{"compound": "ordered Ta₀.₃₇₅Nb₀.₆₂₅N", "space_group": "No. 156", "system": "+1.5% biaxial strain in the (0001) plane", "method": "GGA-PBEsol", "average volume per atom [A^3/atom]": 10.9}
{"compound": "clinoenstatite (MgSiO₃)", "system": "+1.6% biaxial strain in the (010) plane", "lab value": "unstrained MgSiO3 (P21/c): volume 10.45 Å³/atom (diffraction)", "method": "SevenNet-l3i5 (machine-learned potential)", "average volume per atom [A^3/atom]": 11.0}
{"compound": "NaLiAs2F12", "space_group": "R-3m", "system": "at 4.5 GPa", "method": "GGA-PBE", "average volume per atom [A^3/atom]": 13.8}
{"compound": "SrMgOS", "space_group": "No. 160", "method": "PET-MAD-S 1.6 (machine-learned potential)", "average volume per atom [A^3/atom]": 17.7}
{"compound": "CsAu", "space_group": "Pm-3m", "system": "-0.75% uniaxial strain along [111]", "lab value": "unstrained CsAu (Pm-3m): volume 38.71 Å³/atom (diffraction)", "method": "LDA", "average volume per atom [A^3/atom]": 33.2}
{"compound": "Pb₂BiTaO₆", "space_group": "No. 38", "method": "GGA-PBEsol", "average volume per atom [A^3/atom]": 16.6}
{"compound": "CaPbTi2O6", "space_group": "P4/mmm", "system": "at 8 GPa", "method": "GGA-PBEsol", "average volume per atom [A^3/atom]": 11.3}
{"compound": "BaCaZr₂O₆", "space_group": "No. 123", "method": "r2SCAN+D3(BJ)", "average volume per atom [A^3/atom]": 14.3}
{"compound": "rock salt RbCl", "lab value": "volume 35.60 Å³/atom (diffraction)", "method": "SevenNet-0 (machine-learned potential)", "average volume per atom [A^3/atom]": 37.8}
{"compound": "LaFe4P12", "space_group": "Im-3", "system": "+0.75% biaxial strain in the (001) plane", "lab value": "unstrained LaFe4P12 (Im-3): volume 14.13 Å³/atom (diffraction)", "method": "r2SCAN+rVV10", "average volume per atom [A^3/atom]": 14.0}
{"compound": "Rb2K4Ni2O5", "space_group": "P42/mnm", "method": "PBE+U", "average volume per atom [A^3/atom]": 20.7}
{"compound": "Ni₃Sn₄", "space_group": "No. 12", "lab value": "volume 17.86 Å³/atom (diffraction)", "method": "MACE-MPA-0 (machine-learned potential)", "average volume per atom [A^3/atom]": 18.3}
{"compound": "Pd₃Sn", "space_group": "No. 187", "system": "+1.2% biaxial strain in the (0001) plane", "lab value": "unstrained Pd3Sn (Pm-3m): volume 15.61 Å³/atom (diffraction)", "method": "SevenNet-0 (machine-learned potential)", "average volume per atom [A^3/atom]": 17.7}
{"compound": "B₃AlP₂Sb₂", "space_group": "No. 38", "method": "PET-OMAD-S (machine-learned potential)", "average volume per atom [A^3/atom]": 16.6}
{"compound": "ZnCdSn₂O₆", "space_group": "No. 146", "system": "at 10 GPa", "method": "GGA-PBEsol", "average volume per atom [A^3/atom]": 11.5}
{"compound": "LaPd₂In", "space_group": "No. 194", "system": "at 4 GPa", "lab value": "LaPd2In (P63/mmc) at ambient pressure: volume 21.84 Å³/atom (293 K, diffraction)", "method": "r²SCAN", "average volume per atom [A^3/atom]": 21.2}
{"compound": "ordered WS₁.₂Se₀.₈", "space_group": "No. 8", "system": "-1.6% biaxial strain in the (001) plane", "method": "PET-OMat-S+D3(BJ) (machine-learned potential)", "average volume per atom [A^3/atom]": 18.2}
{"compound": "SbFeO₃", "space_group": "No. 160", "method": "revTPSS", "average volume per atom [A^3/atom]": 12.9}
{"compound": "GaAlN2", "space_group": "Cm", "system": "+1% biaxial strain in the (010) plane", "method": "GGA-PBE", "average volume per atom [A^3/atom]": 11.4}
{"compound": "HfSiO₄", "space_group": "No. 65", "lab value": "HfSiO4 (I41/amd): volume 10.73 Å³/atom (diffraction)", "method": "vdW-DF", "average volume per atom [A^3/atom]": 10.6}
{"compound": "MgZn5O6", "space_group": "C222", "method": "rigid-ion Morse (force field)", "average volume per atom [A^3/atom]": 11.7}
{"compound": "ordered CuSe₀.₅Te₀.₅", "space_group": "No. 187", "system": "-0.8% uniaxial strain along [0001]", "method": "GGA-PBE", "average volume per atom [A^3/atom]": 19.0}
{"compound": "perovskite NaMgF₃", "space_group": "No. 62", "lab value": "volume 11.28 Å³/atom (diffraction)", "method": "PET-MAD-S 1.6 (machine-learned potential)", "average volume per atom [A^3/atom]": 11.1}
{"compound": "AsSbSeTe2", "space_group": "R3m", "method": "PET-MAD-S 1.6+D3(BJ) (machine-learned potential)", "average volume per atom [A^3/atom]": 28.7}